Simulation summary

At the r2SCAN+rVV10 level, ScTeCl [Pmmn] shows a computed band-gap energy of 0.62 eV.
At the HSE level, CsLuZn3Te5 [R3m] shows a computed band-gap energy of 1.91 eV.
As measured, AlPO4 (phase not stated) has an optical gap of 8.1 eV. According to an optimally tuned hybrid, α-AlPO4 has a computed band-gap energy of 10.19 eV.
At the HSE level, vanadium molybdenum oxide (V3MoO8) [Cmmm] shows a computed band-gap energy of 0.27 eV.
At the GGA-PBE level, nickel bismuth selenide (Ni3Bi2Se2) [C2/m] shows a computed band-gap energy of 0.00 eV.
At the r²SCAN level, lead manganese oxide (PbMn2O4) [Ama2] shows a computed band-gap energy of 1.44 eV.
According to r2SCAN+rVV10, La2GeAs [Cmcm] has a computed band-gap energy of 0.00 eV.
When Li2CdGeSe4 (Pna21) is measured, the band gap is 2.5 eV (powder, diffuse reflectance). At the HSEsol level, Li2CdGeSe4 [P-42m] shows a computed band-gap energy of 1.69 eV.
According to GW (G0W0 from HSE06), CsAuSe [Cmcm] has a computed band-gap energy of 3.52 eV.
According to GGA-PBE, the Sc-W-In compound Sc3W15In2 [P4/mmm] has a computed band-gap energy of 0.00 eV.
According to r2SCAN+U, FeB2O4 [C222_1] has a computed band-gap energy of 3.63 eV.
At the r2SCAN+rVV10 level, TiCuGe [Pnma] shows a computed band-gap energy of 0.00 eV.
At the GGA-PBEsol level, Ti3Mn [Pm-3n] shows a computed band-gap energy of 0.00 eV.
According to r²SCAN, iron cobalt nickel germanide (Fe2Co3NiGe2) [Pn-3m] has a computed band-gap energy of 0.00 eV.
According to HSE, calcium carbide (CaC2) [Pa-3] has a computed band-gap energy of 4.58 eV.
At the HSEsol level, ZnGaBS4 [I-4] shows a computed band-gap energy of 3.79 eV.
According to DD-r2SCANH, NaH2BCO5 [P-1] has a computed band-gap energy of 10.35 eV.
According to r²SCAN, cesium lanthanum zinc telluride (CsLaZn3Te5) [R3m] has a computed band-gap energy of 1.50 eV.
At the an optimally tuned hybrid with spin-orbit coupling level, LuBi3O4Se2 [Amm2] shows a computed band-gap energy of 1.71 eV.
According to HSE, CsIO4 [P4/nbm] has a computed band-gap energy of 4.43 eV.
According to HSE, Cs2NbSeBr5 [I4mm] has a computed band-gap energy of 2.19 eV.
According to HSE, Cs2CdGeI6 [Amm2] has a computed band-gap energy of 0.75 eV.
According to GGA-PBE, SrAlSiN3 [Cc] has a computed band-gap energy of 3.40 eV.
According to r2SCAN+rVV10, ullmannite-type BiIrTe has a computed band-gap energy of 0.69 eV.